{"compound": "BiS₄V", "space_group": "P6̄m2", "system": "-1.2% [11̄00] uniaxial strain", "method": "LDA", "mean density of states in a window of roughly ±0.2 eV centred on EF [states/eV per atom]": 0.721, "DOS spin polarization near EF [%]": -28.11, "maximum spin magnetic moment on a single atom [μ_B]": 0.755}
{"compound": "hcp Ag", "system": "-1% [0001] uniaxial strain", "method": "PBEsol", "mean density of states in a window of roughly ±0.2 eV centred on EF [states/eV per atom]": 0.296}
{"compound": "HfN", "space_group": "F-43m", "system": "at 5 GPa", "method": "r2SCAN", "mean density of states in a window of roughly ±0.2 eV centred on EF [states/eV per atom]": 0.286}
{"compound": "BeTe", "space_group": "Fm3̄m", "method": "RPBE", "mean density of states in a window of roughly ±0.2 eV centred on EF [states/eV per atom]": 0.309, "avg. Fermi velocity vF [10⁵ m/s]": 6.920}
{"compound": "NaSi", "space_group": "Pm-3m", "method": "vdW-DF-cx", "mean density of states in a window of roughly ±0.2 eV centred on EF [states/eV per atom]": 0.421, "avg. Fermi velocity vF [10⁵ m/s]": 11.21, "total energy with respect to the C2/c structure [meV/atom]": 427.9}
{"compound": "h-Al₂Ti", "system": "+2.25% [001] uniaxial strain", "method": "PBEsol", "mean density of states in a window of roughly ±0.2 eV centred on EF [states/eV per atom]": 0.431, "E_strained − E_unstrained [meV/atom]": 3.799, "σ (uniaxial, tension positive) [GPa]": 3.542}
{"compound": "CHf₄N₃", "space_group": "Pm3̄m", "system": "+1% biaxial strain parallel to (001)", "method": "r2SCAN", "mean density of states in a window of roughly ±0.2 eV centred on EF [states/eV per atom]": 0.262, "E_strained − E_unstrained [meV/atom]": 4.529, "average in-plane stress (σxx + σyy)/2 (tensile > 0) [GPa]": 6.279}
{"compound": "CdLa₂O₆Si", "space_group": "P4/mmm", "method": "WC", "remark": "doubtful", "mean density of states in a window of roughly ±0.2 eV centred on EF [states/eV per atom]": 0.060}
{"compound": "ReS₃TeZr", "space_group": "P3m1", "method": "SCAN", "mean density of states in a window of roughly ±0.2 eV centred on EF [states/eV per atom]": 0.800}
{"compound": "LaMn2Ge2", "space_group": "I4/mmm", "system": "-4.5% biaxial strain in the (001) plane, other dimensions held", "method": "LDA", "mean density of states in a window of roughly ±0.2 eV centred on EF [states/eV per atom]": 0.563, "DOS spin polarization near EF [%]": 17.78, "maximum spin magnetic moment on a single atom [μ_B]": 1.619, "E_strained − E_unstrained [meV/atom]": 70.36, "average in-plane stress (σxx + σyy)/2 (tensile > 0) [GPa]": -16.37, "measured": "LaMn2Ge2 (I4/mmm): ordered moment 3.13 μB (for Mn, roughly, the total of in-plane spiral and ferromagnetic components, at 28 K, by neutron diffraction, on a powder)"}
{"compound": "NiPd₂PtSi₄", "space_group": "Pm", "method": "LDA", "mean density of states in a window of roughly ±0.2 eV centred on EF [states/eV per atom]": 0.292}
{"compound": "Mo₃W", "space_group": "P2/m", "system": "under uniaxial strain of +2.4% in the [001] direction, other dimensions fixed", "method": "PBEsol", "mean density of states in a window of roughly ±0.2 eV centred on EF [states/eV per atom]": 0.576, "avg. Fermi velocity vF [10⁵ m/s]": 7.009, "σ (uniaxial, tension positive) [GPa]": 10.58}
{"compound": "hexagonal FeSe", "system": "-0.75% biaxial strain parallel to (0001)", "method": "LDA", "mean density of states in a window of roughly ±0.2 eV centred on EF [states/eV per atom]": 1.208, "avg. Fermi velocity vF [10⁵ m/s]": 2.678, "DOS spin polarization near EF [%]": -44.08, "maximum spin magnetic moment on a single atom [μ_B]": 2.012}
{"compound": "Cu₂LaSb₄Y", "space_group": "P4mm", "method": "LDA", "mean density of states in a window of roughly ±0.2 eV centred on EF [states/eV per atom]": 0.298}
{"compound": "MoS₃TaTe", "space_group": "P3m1", "method": "r2SCAN", "mean density of states in a window of roughly ±0.2 eV centred on EF [states/eV per atom]": 0.454}
{"compound": "Zr2CSn MAX phase", "space_group": "P63/mmc", "system": "+1.5% biaxial strain in the (0001) plane", "method": "r2SCAN", "mean density of states in a window of roughly ±0.2 eV centred on EF [states/eV per atom]": 0.360, "E_strained − E_unstrained [meV/atom]": 6.331, "average in-plane stress (σxx + σyy)/2 (tensile > 0) [GPa]": 3.817}
{"compound": "Ag₂CdTl", "space_group": "Pmm2", "system": "-3% [100] uniaxial strain", "method": "LDA", "mean density of states in a window of roughly ±0.2 eV centred on EF [states/eV per atom]": 0.320}
{"compound": "PdNiSi2", "space_group": "Pmc21", "system": "+2% uniaxial strain along [001], other dimensions held", "method": "PBEsol", "mean density of states in a window of roughly ±0.2 eV centred on EF [states/eV per atom]": 0.285, "σ (uniaxial, tension positive) [GPa]": 5.441}
{"compound": "Ag2PdSn", "space_group": "Pm", "method": "r2SCAN+rVV10", "mean density of states in a window of roughly ±0.2 eV centred on EF [states/eV per atom]": 0.347}
{"compound": "TaNb3C4", "space_group": "Pmmm", "system": "+1.5% uniaxial strain along [001]", "method": "r2SCAN", "mean density of states in a window of roughly ±0.2 eV centred on EF [states/eV per atom]": 0.333, "E_strained − E_unstrained [meV/atom]": 3.630, "σ (uniaxial, tension positive) [GPa]": 6.718}
{"compound": "NbC", "space_group": "P-6m2", "system": "on the lattice of NbN", "method": "PBEsol", "mean density of states in a window of roughly ±0.2 eV centred on EF [states/eV per atom]": 0.737, "avg. Fermi velocity vF [10⁵ m/s]": 4.041}
{"compound": "dhcp Au", "system": "under uniaxial strain of +1.5% in the [0001] direction, other dimensions fixed", "method": "PW91", "remark": "doubtful: the k-mesh, or the interpolation on it, may be too coarse", "mean density of states in a window of roughly ±0.2 eV centred on EF [states/eV per atom]": 0.294}
{"compound": "InTaO2", "space_group": "R-3m", "system": "at 10 GPa", "method": "PBE", "mean density of states in a window of roughly ±0.2 eV centred on EF [states/eV per atom]": 0.315, "avg. Fermi velocity vF [10⁵ m/s]": 6.977}
{"compound": "In2GaAs2P5", "space_group": "R3m", "method": "PBEsol", "mean density of states in a window of roughly ±0.2 eV centred on EF [states/eV per atom]": 0.114}
{"compound": "Se₂Si", "space_group": "P6₃/mmc", "method": "LDA", "remark": "doubtful", "mean density of states in a window of roughly ±0.2 eV centred on EF [states/eV per atom]": 0.393}
{"compound": "IrNi₂PdSi₄", "space_group": "Pm", "system": "(010) biaxial strain, ε∥ = +2%, ε⊥ = 0", "method": "SCAN", "mean density of states in a window of roughly ±0.2 eV centred on EF [states/eV per atom]": 0.271}
{"compound": "PbBe2Ge2", "space_group": "P4/nmm", "system": "+3% uniaxial strain along [100]", "method": "PBEsol", "remark": "doubtful: the k-mesh, or the interpolation on it, may be too coarse", "mean density of states in a window of roughly ±0.2 eV centred on EF [states/eV per atom]": 0.232}
{"compound": "GeSi", "space_group": "I4̄m2", "method": "PBEsol", "mean density of states in a window of roughly ±0.2 eV centred on EF [states/eV per atom]": 0.361, "avg. Fermi velocity vF [10⁵ m/s]": 13.36}
{"compound": "La₃Si₇", "space_group": "Cmmm", "method": "PBEsol", "mean density of states in a window of roughly ±0.2 eV centred on EF [states/eV per atom]": 0.508}
{"compound": "SnSi3Ge4", "space_group": "P3m1", "method": "r2SCAN", "mean density of states in a window of roughly ±0.2 eV centred on EF [states/eV per atom]": 0.061}
{"compound": "As₃W₂", "space_group": "C2/m", "method": "rSCAN", "mean density of states in a window of roughly ±0.2 eV centred on EF [states/eV per atom]": 0.329}
{"compound": "AgSe", "space_group": "F4̄3m", "method": "LDA", "mean density of states in a window of roughly ±0.2 eV centred on EF [states/eV per atom]": 0.806, "avg. Fermi velocity vF [10⁵ m/s]": 5.507}